Calculated properties

Q: What does PBEsol give for Se2 Sn5 Te3 (R-3m) (+2.4% uniaxial strain along [0001])?
A: The volume is 29.2 Å³/atom.

Q: What does PBE give for hP12-WB2 (+0.5% biaxial strain in the (10-10) plane)?
A: The volume is 9.3 Å³/atom.
Measurements on unstrained WB2 (P63/mmc) find a volume of 8.91 Å³/atom (diffraction).